1. Y4AgZn (space group P4/mmm): HSE (remark: doubtful: it includes the strain energy of another functional's geometry) enthalpy of formation -0.23 eV atom⁻¹
2. ordered Mg0.5Zn0.5Se (space group P3m1), -3% uniaxial strain along [0001]: r²SCAN unit-cell edge length a 4.136 Å, unit cell dimension c 6.521 Å, density 4.257 g/cm3, average nearest-neighbor distance 2.473 Å, d_min(Zn–first shell) 2.437 Å, longest Zn–neighbour distance in the first coordination sphere 2.495 Å
3. IrAu3 (space group I4/mmm), on the lattice of IrPt3: LDA density of states within about 0.2 eV of the Fermi energy 0.985 states/eV per atom, mean magnitude of the group velocity on the Fermi surface 3.095 10⁵ m/s
4. Ta2Ru2PtCo3 (space group C2/m): r²SCAN volume per atom 13.4 Å³ per atom
5. Zr3FeO (space group Pm-3m): PBEsol+DMFT (remark: not the ground state) computed bandgap energy 0.00 eV
6. vacancy-ordered double perovskite Rb2SeBr6 (space group Fm-3m): GGA-PBEsol frequency of the lowest Γ-point optical mode (negative values denote imaginary frequencies) 16.65 1/cm
7. MoNi4 (space group I4/m), +1.5% biaxial strain in the (001) plane: HSE volume per atom 11.4 Å³ per atom; vs measured: unstrained MoNi4 (I4/m): volume = 11.66 Å³/atom (diffraction)
8. TaNbCo6Al4 (space group I4/mmm), -0.75% biaxial strain in the (001) plane: MACE-MPA-0 (machine-learned potential) (remark: without LO-TO splitting) highest Γ-point phonon frequency 374 1/cm
9. Pd2In (space group Fd-3m): MACE-MPA-0 (machine-learned potential) longitudinal sound velocity v_l (polycrystalline) 3.671 km/s, speed of sound (shear waves, polycrystal) 1.499 km/s, Debye temperature Θ_D from the average sound velocity 192.0 K
10. Rb2PtS2 (space group Immm): GGA-PBEsol enthalpy of formation -0.96 eV atom⁻¹
11. ScAgCd2 (space group Fm-3m), -0.8% biaxial strain in the (111) plane: GGA-PBEsol (remark: without LO-TO splitting) highest Γ-point phonon frequency 220 1/cm
12. Hf2PdCu2 (space group I4/mmm): r²SCAN frequency of the lowest Γ-point optical mode (negative values denote imaginary frequencies) 70.95 1/cm
13. SnPb (space group P4/mmm): PET-OMAD-S (machine-learned potential) volume per atom 28.2 Å³ per atom
14. C11b Ti2Pd, -4.5% biaxial strain in the (100) plane: PET-OMat-S (machine-learned potential) (remark: without LO-TO splitting) highest Γ-point phonon frequency 321 1/cm
15. CdZn5S5Se (space group P3m1): PET-MAD-S 1.6 (machine-learned potential) modulus of rigidity (Hill average) 28.47 GPa, VRH-averaged elastic modulus E 75.07 GPa, elastic modulus C11 108.2 GPa, elastic modulus C12 51.87 GPa, elastic modulus C13 42.08 GPa, elastic modulus C33 132.0 GPa
16. In3AlP2N2 (space group Cmm2): SCAN density of states within about 0.2 eV of the Fermi energy 0.070 states/eV per atom
17. HfSi2C3 (space group P3m1): GGA-PBEsol hole effective mass (harmonic mean over directions) 0.457 m0
18. Ti2ZrRh (space group P4/mmm): r²SCAN frequency of the lowest Γ-point optical mode (negative values denote imaginary frequencies) 127.3 1/cm
19. MgZn2CdS2Se2 (space group Pm): r²SCAN total (electronic + ionic) dielectric constant 8.6
20. CaPt3ZnAl (space group P2/m): r²SCAN+rVV10 density of states within about 0.2 eV of the Fermi energy 0.335 states/eV per atom
21. wurtzite GaP (space group P63mc), +3% biaxial strain in the (11-20) plane: GGA-PBEsol ΔE vs. the undeformed cell 19.26 meV/atom, avg. in-plane stress (+ = tension) 5.194 GPa
22. Sr2SnPbSi (space group Pm), +1.2% biaxial strain in the (010) plane: HSE volume per atom 32.2 Å³ per atom
23. Ga2AlPAs2 (space group Imm2): PET-OMAD-S (machine-learned potential) volume per atom 21.9 Å³ per atom
24. In2Ga2NSb3 (space group P3m1): r²SCAN frequency of the lowest Γ-point optical mode (negative values denote imaginary frequencies) -141.7 1/cm